First-principles data

According to PBE+D4, a two-dimensional structure of AlN (aluminum nitride) has an ionization potential (IP) of 5.30 eV. According to GGA-PBE, Y2TiAlN4 [P-42m] (remark: doubtful: it includes the strain energy of another functional's geometry) has an enthalpy of formation of -1.26 eV atom⁻¹. At the PET-OMat-S (machine-learned potential) level, a (11-20)-oriented surface of CdNiO2 (cadmium nickel oxide) [P3m1, No. 156] (8.1 Å film) shows a surface formation energy of 0.62 J m-2. At the GGA-PBE level, Ta_Sn in SnGe (tin germanide) [R-3m, No. 166] (1 in 14) (remark: doubtful: it includes the strain energy of another functional's geometry) shows a substitutional energy of 3.00 eV. At the r²SCAN level, a two-dimensional structure of VBr3 (vanadium bromide) (remark: doubtful) shows a workfunction of 6.08 eV. According to HSE06@PBE, a two-dimensional structure of InGaS2 (indium gallium sulfide) [R3m, No. 160] (2 layers) (remark: doubtful) has an ionization potential (IP) of 6.77 eV. According to vdW-DF-cx, a (111)-oriented surface of Cu2O (copper oxide) [Pn-3m, No. 224] (7.5 Å film) (remark: doubtful: it includes the strain energy of another functional's geometry) has a surface formation energy of 1.08 J m-2. According to GGA-PBE, a (100)-oriented surface of SrAgCoAs2 (strontium silver cobalt arsenide) [P4/nmm, No. 129] (8.7 Å film) has a workfunction of 3.79 eV. According to HSE06@PBE, a sheet of Janus SnSSe [P3m1] (2 layers) has a calculated smallest valence-to-conduction band gap at the same k-point of 1.877 eV. At the GGA-PBE level, Ag_Al in TaAlCSi [R3m, No. 160] (25% Ag) shows an a of 3.093 Å, a unit cell dimension c of 19.91 Å, a mean dopant–neighbour distance over the 3 closest atoms of 2.371 Å and a ΔV_atom/V_atom of 3.158 %. According to MACE-MPA-0 (machine-learned potential), the (010) surface of HfTiS4 [Pc] (6.2 Å film) (remark: doubtful) has a surface formation energy of 0.18 J m-2. At the GGA-PBE level, K2Li8TaNbO10 [P1] (remark: doubtful: it includes the strain energy of another functional's geometry) shows an enthalpy of formation of -2.23 eV atom⁻¹. At the WC level, Br_Se (site 2 of 3) in HfSnSSe3 [P3m1, No. 156] (16.7% Br) shows a calculated occupied-unoccupied gap of 0.000 eV. According to PBE+D3(BJ), a thin (0001)-oriented layer of CO2 (about 8 Å thick) has an electron affinity (EA) of 3.41 eV. At the LDA level, Ga4Sb2AsP [P-42m] shows an enthalpy of formation of -0.22 eV atom⁻¹. At the GGA-PBEsol level, V_Co[0] in Co-Al compound CoAl2 [P-3m1, No. 164] (27-atom cell) shows an electronic DOS in a window of about ±0.4 eV centered on the Fermi energy of 0.652 states/eV per atom, a degree of spin polarisation around EF of -15.54 %, a total magnetic moment per cell of 3.558 Bohr magnetons and a maximum local spin moment of 0.507 Bohr magnetons. According to PET-OMat-S (machine-learned potential), H_i[0] in Fe [I4/mmm, No. 139] (32-atom cell, from the pure elements) (remark: doubtful) has a defect formation enthalpy ΔHf of 0.17 eV. According to HSE06@PBE, GeSiO4(100) surface [Pmn21, No. 31] (7.0 Å film) has a calculated smallest valence-to-conduction band gap at the same k-point of 2.831 eV. Experimentally, bulk GaS (P63/mmc) has a smallest direct gap of 2.79 eV (powder, diffuse reflectance). According to HSE, a two-dimensional structure of beta-GaS (2 layers) has a calculated smallest valence-to-conduction band gap at the same k-point of 3.175 eV. At the HSE06@PBE level, a thin (110)-oriented layer of CdO (cadmium oxide) (about 14 Å thick, with Mg for the outermost Cd) shows an electron affinity (EA) of 4.75 eV. According to r²SCAN, the (311) surface of Mn [Fm-3m] (13.6 Å film) (remark: doubtful) has an electronic DOS in a window of about ±0.2 eV centered on the Fermi energy of 1.319 states/eV per atom. According to PET-OMat-S (machine-learned potential), MgZn2S2Se(100) surface [I-4m2, No. 119] (8.0 Å film) has a surface formation energy of 0.41 J m-2. According to rev-vdW-DF2, a two-dimensional structure of Hf2ZrSe6 (hafnium zirconium selenide) [C2/m, No. 12] (1 layer) has an ionization potential (IP) of 5.66 eV. According to HSE06@PBE, the (11-20) surface of Al2PAs [P3m1] (15.7 Å film) has a calculated energy gap of 2.26 eV.